Simulation summary

Calculations on Ni2InSb (Fm-3m) (at 4 GPa) with DFT-PBEsol yield a density of states within about 0.2 eV of the Fermi level of 0.497 states/eV per atom and a mean Fermi velocity of 4.729 10⁵ m/s. Calculations on Ag₂ClF (#123) with AM05 yield a volume of 18 Å³ per atom. Calculations on antifluorite dimagnesium stannide (at 2 gigapascals) with MACE-MPA-0 (machine-learned potential) yield a volume of 25 Å³ per atom. As measured, Mg2Sn (Fm-3m) at ambient pressure has a volume of 25.73 Å³/atom (diffraction). With PET-MAD-S 1.6+D3(BJ) (machine-learned potential), we obtain for BiSbTe₃ (#160) (uniaxial strain ε = +1.5% along [112̄0]) a volume of 34 Å³ per atom. Calculations on TaWC2 (P4/mmm) with DFT-PBE yield a volume of 11 Å³ per atom. Calculations on In₂Bi (#194) with DFT-PBEsol yield a lattice constant a of 5.403 Å, a lattice constant c of 6.606 Å, a density of 8.722 g/cm³ and a mean distance to the nearest neighbour of 3.181 Å. Experimentally, it has a = 5.473, c = 6.533 Å (hexagonal, single crystal, 150 K, single-crystal X-ray diffraction). Calculations on Cd₇Se₂Te₅ (#160) with PET-OMat-S (machine-learned potential) yield a formation energy of -0.5 eV per atom. Calculations on rhombohedral GeSe (R3m) with PW91 (remark: without LO-TO splitting) yield a highest zone-center phonon of 154 cm⁻¹. In the lab, GeSe (gamma, hexagonal layered, P63mc) shows a highest zone-centre phonon of 269 cm⁻¹ (Raman spectroscopy). Calculations on KMgH3 (Pm-3m) (-0.75% biaxial strain in the (001) plane) with PBE+D3 yield a volume of 13 Å³ per atom. Measurements on unstrained KMgH3 (Pm-3m) find a volume of 13.04 Å³/atom (diffraction). With MACE-MPA-0 (machine-learned potential), we obtain for In₃AlN₄ (#12) a formation energy of 0.0 eV per atom. Calculations on In₃AlN₂As₂ (#160) with PET-MAD-S 1.6 (machine-learned potential) yield a formation energy of -0.1 eV per atom. With LDA (VWN), we obtain for LaSb2FeO6 (R3) a largest spin moment on one atom of 3.833 μB. With revPBE, we obtain for NaCl-type argentous fluoride (uniaxial strain ε = +2.4% along [001]) a mean Fermi velocity of 2.311 10⁵ m/s. With HSE06@PBE, we obtain for HfZrSiGeO₈ (#119) (+2.4% (001) biaxial strain) a calculated smallest direct gap of 6.464 eV. With MACE-MPA-0 (machine-learned potential), we obtain for Pb₃Se₂Te (#164) (-0.75% (0001) biaxial strain) a volume of 32 Å³ per atom. With MACE-MPA-0 (machine-learned potential), we obtain for LaGd₃O₆ (#156) an elastic constant C44 of 58.07 GPa. Calculations on delafossite LaCuO₂ (#166) with DFT-PBEsol yield a calculated band gap of 2.4 eV. Calculations on MgZnO₂ (#123) with DFT-PBE yield a volume of 10 Å³ per atom. With PBE+D3, we obtain for alpha-Ga₄GeO₈ (#12) (+2% (010) biaxial strain) an electron effective mass of 0.25 electron masses. Calculations on InGaSe₂ (#187) with PBE+D3(BJ) yield a shear modulus (Hill average) of 16.37 GPa, a Young's modulus (Hill average) of 41.36 GPa, an elastic constant C11 of 75.55 GPa, an elastic constant C12 of 22.64 GPa and an elastic constant C13 of 11.31 GPa. Calculations on SiGe₅Sb₈ (#6) with rev-vdW-DF2 yield a density of states within about 0.4 eV of the Fermi level of 0.310 states/eV per atom. With DFT-PBEsol, we obtain for eskolaite (chromium sesquioxide) a lattice constant a of 4.842 Å, a lattice constant c of 13.73 Å, a density of 5.432 g/cm³, a mean distance to the nearest neighbour of 1.938 Å, a shortest distance from O to its first shell of neighbours of 1.938 Å and a longest distance from O to its first shell of neighbours of 1.997 Å. In the lab, it shows a = 4.96, c = 13.584 Å and a density of 5.21 g/cm³ (specific gravity). With GFN1-xTB (tight binding), we obtain for SiGe (#156) (at 2 gigapascals) (remark: without LO-TO splitting) a highest zone-center phonon of 454 cm⁻¹. When Si0.5Ge0.5 (diamond-type random alloy, Fd-3m) is measured, the highest zone-centre phonon is 490 cm⁻¹ (film, 300 K, Raman scattering). With MACE-MPA-0 (machine-learned potential), we obtain for Ba₂RuSnO₆ (#225) (at 6 gigapascals) a volume of 14 Å³ per atom.